{"formula": "TiSiC2", "sg": "P3m1", "case": "neutral C-on-Si antisite defect (C_Si) (site 2 of 2), 32-atom supercell", "xc": "PBE", "calculated largest gap near EF [eV]": 0.839, "calculated HOMO-LUMO energy gap ΔEHL [eV]": 0.839}
{"formula": "Sc2InN3", "sg": "Immm", "case": "(001) biaxial strain ε = +2.4% (a {110} plane of the underlying cubic structure)", "xc": "PBEsol", "calculated largest gap near EF [eV]": 1.083, "calculated HOMO-LUMO energy gap ΔEHL [eV]": 1.083}
{"formula": "K5NaSb2O8", "sg": "P2", "case": "N replacing O (N_O) (site 2 of 4), 6.25% N doping", "xc": "HSE06@PBE", "remark": "doubtful", "calculated largest gap near EF [eV]": 2.716}
{"formula": "SnSi4C5", "sg": "I-4m2", "case": "neutral Si-on-C antisite (site 1 of 3), 50-atom cell", "xc": "PBE", "calculated largest gap near EF [eV]": 0.965, "calculated HOMO-LUMO energy gap ΔEHL [eV]": 0.965}
{"formula": "Cd2SeTe", "sg": "R3m", "case": "neutral Te-site vacancy (V_Te), -1.2% biaxial strain in the (0001) plane (cubic {111}), 28-atom supercell", "xc": "HSE06+D3(BJ)", "calculated largest gap near EF [eV]": 1.798, "calculated HOMO-LUMO energy gap ΔEHL [eV]": 1.798}
{"formula": "HfZrSnS6", "sg": "P3m1", "xc": "PBE", "calculated largest gap near EF [eV]": 0.801, "calculated HOMO-LUMO energy gap ΔEHL [eV]": 0.801}
{"formula": "rock-salt BaS", "sg": "Fm-3m", "xc": "HSE06", "calculated largest gap near EF [eV]": 3.159, "calculated HOMO-LUMO energy gap ΔEHL [eV]": 3.159, "measured": "optical gap = 3.88 eV (at an unstated temperature)"}
{"formula": "Na2Cu4S3", "sg": "C2/m", "case": "neutral S-site vacancy (V_S) (site 3 of 3), 36-atom supercell", "xc": "r²SCAN", "calculated largest gap near EF [eV]": 0.545, "calculated HOMO-LUMO energy gap ΔEHL [eV]": 0.545}
{"formula": "ZrHfO4", "sg": "P-4m2", "xc": "HSE06@PBE", "calculated largest gap near EF [eV]": 6.304, "calculated HOMO-LUMO energy gap ΔEHL [eV]": 6.304}
{"formula": "GaAl2N3", "sg": "Cm", "xc": "PBEsol", "calculated largest gap near EF [eV]": 3.085, "calculated HOMO-LUMO energy gap ΔEHL [eV]": 3.085, "measured": "GaAl2N3 (alloy, P63mc): band gap = 4.87 eV (film, optical transmittance and reflectance)"}
{"formula": "Sc2Ge2S5", "sg": "P-3m1", "xc": "LAK", "calculated largest gap near EF [eV]": 1.332, "calculated HOMO-LUMO energy gap ΔEHL [eV]": 1.332}
{"formula": "SnC (tin carbide)", "sg": "P6_3mc", "case": "B replacing C (B_C) (site 2 of 3), 1/24 substitution", "xc": "HSE06", "remark": "doubtful", "calculated largest gap near EF [eV]": 1.354, "net μ_spin per cell [μB]": 0.000, "largest on-site spin moment [μB]": 0.000}
{"formula": "YAl2N3", "sg": "Cmc2_1", "xc": "HSEsol", "calculated largest gap near EF [eV]": 3.394, "calculated HOMO-LUMO energy gap ΔEHL [eV]": 3.394}
{"formula": "CdHfO3", "sg": "R3c", "xc": "r²SCAN", "calculated largest gap near EF [eV]": 3.132, "calculated HOMO-LUMO energy gap ΔEHL [eV]": 3.132}
{"formula": "WSSe", "case": "atomically thin sheet", "xc": "HSEsol", "calculated largest gap near EF [eV]": 2.436, "calculated HOMO-LUMO energy gap ΔEHL [eV]": 2.436}
{"formula": "Ge3Si3N8", "sg": "Pm", "case": "Ga substituting for Si (site 2 of 3), 1 in 6", "xc": "HSE06", "calculated largest gap near EF [eV]": 3.969, "calculated HOMO-LUMO energy gap ΔEHL [eV]": 0.000, "largest on-site spin moment [μB]": 0.233}
{"formula": "YAl3N4", "sg": "P3m1", "case": "C replacing N (C_N) (site 2 of 4), 1/16 substitution", "xc": "HSE06@PBE", "calculated largest gap near EF [eV]": 1.546, "calculated HOMO-LUMO energy gap ΔEHL [eV]": 1.194, "net μ_spin per cell [μB]": 1, "largest on-site spin moment [μB]": 0.174}
{"formula": "BaPbS2O8", "sg": "Pmc2_1", "case": "neutral Pb-on-S antisite defect (Pb_S) (site 1 of 2), 24-atom supercell", "xc": "SCAN", "remark": "doubtful: the cell, or its vacuum, may be too small for this result", "calculated largest gap near EF [eV]": 1.312, "calculated HOMO-LUMO energy gap ΔEHL [eV]": 1.312}
{"formula": "rock-salt magnesium oxide", "case": "F replacing O (F_O), 1/16 substitution", "xc": "PBEsol", "calculated largest gap near EF [eV]": 4.086, "calculated HOMO-LUMO energy gap ΔEHL [eV]": 0.000, "measured": "undoped MgO (Fm-3m): band gap = 7.7 eV (direct, optical)"}
{"formula": "SnSiO4", "sg": "P-42_1m", "case": "N replacing O (N_O) (4-fold site), 12.5% N doping", "xc": "HSE06@PBE", "calculated largest gap near EF [eV]": 1.858, "calculated HOMO-LUMO energy gap ΔEHL [eV]": 1.739, "net μ_spin per cell [μB]": 1, "largest on-site spin moment [μB]": 0.258}
{"formula": "InGaAl2P4", "sg": "P3m1", "case": "Si replacing P (Si_P) (next to 4 Al), 6.25% Si doping", "xc": "r2SCAN+D3(BJ)", "calculated largest gap near EF [eV]": 1.414, "calculated HOMO-LUMO energy gap ΔEHL [eV]": 0.000}
{"formula": "GeSi5N8", "sg": "R-3m", "case": "neutral Si-site vacancy (V_Si) (6-fold site), 28-atom supercell", "xc": "HSE03", "calculated largest gap near EF [eV]": 0.335, "calculated HOMO-LUMO energy gap ΔEHL [eV]": 0.000, "net μ_spin per cell [μB]": 4, "largest on-site spin moment [μB]": 0.486}
{"formula": "GaAl6PAs6", "sg": "P1", "case": "neutral P-on-As antisite defect (P_As) (site 6 of 6), 28-atom supercell", "xc": "HSE06@PBE", "calculated largest gap near EF [eV]": 2.085, "calculated HOMO-LUMO energy gap ΔEHL [eV]": 2.085}
{"formula": "KO3Br", "sg": "R3m", "case": "Rb substituting for K, 1 in 7", "xc": "r2SCAN+D3(BJ)", "calculated largest gap near EF [eV]": 4.093, "calculated HOMO-LUMO energy gap ΔEHL [eV]": 4.093}
{"formula": "wadsleyite (magnesium orthosilicate)", "sg": "Imma", "xc": "HSE06", "calculated largest gap near EF [eV]": 6.497, "calculated HOMO-LUMO energy gap ΔEHL [eV]": 6.497, "measured": "Mg2SiO4 (forsterite, Pnma): band gap = 8.7 eV (300 K, normal-incidence specular reflectance)"}
{"formula": "Li2TaNbO6", "sg": "R3", "case": "Hf replacing Ta (Hf_Ta), 1/4 substitution", "xc": "PBEsol", "calculated largest gap near EF [eV]": 3.436, "calculated HOMO-LUMO energy gap ΔEHL [eV]": 0.000}
{"formula": "cubic perovskite rubidium calcium fluoride", "xc": "r²SCAN", "calculated largest gap near EF [eV]": 7.438, "calculated HOMO-LUMO energy gap ΔEHL [eV]": 7.438, "measured": "band gap = 10.9 eV"}
{"formula": "In2Ga3P2As3", "sg": "Cm", "case": "neutral Ga vacancy (next to 2 As and 2 P), 30-atom cell", "xc": "PBEsol0", "calculated largest gap near EF [eV]": 0.682, "calculated HOMO-LUMO energy gap ΔEHL [eV]": 0.556, "largest on-site spin moment [μB]": 0.214}
{"formula": "Zn4Te3S", "sg": "P-43m", "case": "Cu substituting for Zn, 25% Cu", "xc": "PBEsol", "calculated largest gap near EF [eV]": 0.820, "calculated HOMO-LUMO energy gap ΔEHL [eV]": 0.000}
{"formula": "HfTiO4 (hafnium titanate)", "sg": "C2/m", "case": "neutral Hf-site vacancy (V_Hf), 36-atom supercell", "xc": "PBE", "calculated largest gap near EF [eV]": 2.509, "calculated HOMO-LUMO energy gap ΔEHL [eV]": 0.320, "measured": "HfTiO4 (orthorhombic, Pbcn): optical gap = 3.42 eV (film, as deposited, indirect allowed transition, XPS Hf:Ti 0.48:0.52, optical absorption)"}
{"formula": "SiGe", "sg": "Pmm2", "case": "C replacing Ge (C_Ge) (site 3 of 4), 1/12 substitution", "xc": "HSE06@PBE", "remark": "doubtful: the k-points may have missed a band edge, or a crossing of bands", "calculated largest gap near EF [eV]": 0.953, "calculated HOMO-LUMO energy gap ΔEHL [eV]": 0.953, "measured": "Si0.5Ge0.5 (alloy, amorphous): optical gap = 1.43 eV (film, hydrogenated a-Si,Ge:H, about 50 at.% Ge, magnetron sputtered, Tauc plot)"}
{"formula": "Y4MgZnSe8", "sg": "I-4m2", "case": "S substituting for Se (next to 1 Mg and 3 Y), 1 in 16", "xc": "PBE0@PBE", "calculated largest gap near EF [eV]": 2.304, "calculated HOMO-LUMO energy gap ΔEHL [eV]": 2.304}